r2SCAN meta-GGA run on tetragonal Cu1 F1 Se1 Sr1 in P4/nmm, no. 129 finished: cell volume per atom = 18.2 Å³/atom; vs experiment: volume = 18.25 Å³/atom (diffraction)